With RPBE, we obtain for ScAgZr2O6 (I-42m) a calculated lowest direct band-gap energy E_dir of 2.231 eV.
With PBE0@PBE, we obtain for Zr2GeSiO8 (P-4m2) (+3% biaxial strain in the (100) plane) a calculated lowest direct band-gap energy E_dir of 6.950 eV.
With DFT-PBE, we obtain for CaPbZr2O6 (P4mm) a calculated lowest direct band-gap energy E_dir of 3.492 eV.
With PBEsol0, we obtain for MoAsBr (R3m) (at a pressure of 1 GPa) a calculated lowest direct band-gap energy E_dir of 2.083 eV.
With GW (G0W0 from PBEsol), we obtain for B3 AlAs ((110) plane strained biaxially by -1.6%) a calculated lowest direct band-gap energy E_dir of 2.994 eV. In the lab, unstrained AlAs (F-43m) shows a smallest direct gap of 3.01 eV (300 K).
With GW (G0W0 from PBE), we obtain for 2H-MoTe2 ((0001) plane strained biaxially by -1%) a calculated lowest direct band-gap energy E_dir of 1.381 eV. In the lab, unstrained MoTe2 (P63/mmc) shows a smallest direct gap of 1.06 eV (spectroscopic ellipsometry).
With PBE0, we obtain for ScTaO4 (Cmmm) a calculated lowest direct band-gap energy E_dir of 4.824 eV.
Calculations on WSeTe (P3m1) ((0001) plane strained biaxially by -3.6%) with PBE+rVV10L yield a calculated lowest direct band-gap energy E_dir of 0.674 eV.
With HSE06@PBE, we obtain for beta-NbNO a calculated lowest direct band-gap energy E_dir of 3.201 eV. In the lab, NbNO (P21/c) shows a band gap of 2.1 eV (film).
With PBE+D3(BJ), we obtain for ordered MoS0.25Se1.75 (P3m1) a calculated lowest direct band-gap energy E_dir of 0.989 eV.
Calculations on PbTiO2S (Pmm2) with DFT-HSE06 yield a calculated lowest direct band-gap energy E_dir of 1.748 eV.
With DFT-PBEsol, we obtain for ordered AlP0.5As0.5 (P-4m2) a calculated lowest direct band-gap energy E_dir of 1.337 eV.
With HSE06@PBE, we obtain for a sheet of WMoS4 a calculated lowest direct band-gap energy E_dir of 2.396 eV.
Calculations on magnesite (MgCO3) (R-3c) (uniaxially strained by +3.6% along [11-20]) with rSCAN yield a calculated lowest direct band-gap energy E_dir of 6.293 eV.
With HSE06@PBE, we obtain for Sn4SSeTe2 (Pm) a calculated lowest direct band-gap energy E_dir of 0.558 eV.
With r2SCAN0, we obtain for Cu4In3GaO8 (P2/m) (at 3 GPa) a calculated lowest direct band-gap energy E_dir of 2.989 eV.
Calculations on SiC (R-3m) with GFN1-xTB (tight binding) yield a calculated lowest direct band-gap energy E_dir of 1.801 eV. As measured, SiC (cubic, F-43m) has a smallest direct gap of 6.0 eV (300 K).
Calculations on BeCdNCl (P3m1) (at a pressure of 5 GPa) with HSE06@PBE yield a calculated lowest direct band-gap energy E_dir of 1.571 eV.
Calculations on Sc2MgO4 (R3m) with DFT-HSE06 yield a calculated lowest direct band-gap energy E_dir of 5.059 eV.
Calculations on ZnO (P42/mnm) (at 1.5 GPa) with DFT-r2SCAN yield a calculated lowest direct band-gap energy E_dir of 1.214 eV. In the lab, ZnO (hexagonal, P63mc) at ambient pressure shows a band gap of 3.3 eV.
With B3PW91, we obtain for GeSi7 (Pm) (+2.4% uniaxial strain along [001], other dimensions held) a calculated lowest direct band-gap energy E_dir of 1.637 eV.
With HSE06+D3(BJ), we obtain for Mg2Pb (Fm-3m) (at a pressure of 4.5 GPa) a calculated lowest direct band-gap energy E_dir of 1.224 eV.
Calculations on HfZr2O6 (P-3m1) with HSE06@PBE yield a calculated lowest direct band-gap energy E_dir of 5.543 eV.
Calculations on Ba4Zr2SnPbO12 (I4/mmm) with revPBE yield a calculated lowest direct band-gap energy E_dir of 1.432 eV.
Calculations on Sn2PtS3Se3 (Cm) with HSE06@PBE yield a calculated lowest direct band-gap energy E_dir of 1.809 eV.
Calculations on NaBiTi2O6 (P4/mmm) with DFT-HSE06 yield a calculated lowest direct band-gap energy E_dir of 3.770 eV. As measured, Na0.5Bi0.5TiO3 (alloy, R3c) has an optical gap of 3.03 eV (ceramic, direct-gap Tauc plot, UV-visible Tauc plot).
Calculations on BaSrCaMgSi2O8 (P3m1) (uniaxially strained by +3% along [0001]) with PBE0@PBE yield a calculated lowest direct band-gap energy E_dir of 7.081 eV.
Calculations on PbSnO3 (Pm-3m) (using the PbTiO3 cell parameters) with TASK yield a calculated lowest direct band-gap energy E_dir of 4.407 eV. In experiments on unstrained PbSnO3 (Fd-3m), the band gap is 2.8 eV (powder, UV-vis diffuse reflectance).
Calculations on ordered Rb0.5K0.5CaF3 (Fm-3m) with PW91 yield a calculated lowest direct band-gap energy E_dir of 6.487 eV.
With HSE06@PBE, we obtain for Ga2Al2GeO8 (Cm) (uniaxially strained by +2% along [001]) a calculated lowest direct band-gap energy E_dir of 4.784 eV.
Calculations on InAl2P3 (P3m1) (at 8 GPa) with HSE06@PBE yield a calculated lowest direct band-gap energy E_dir of 3.003 eV.
With HSE06@PBE, we obtain for In2AlAs3 (P3m1) a calculated lowest direct band-gap energy E_dir of 0.831 eV.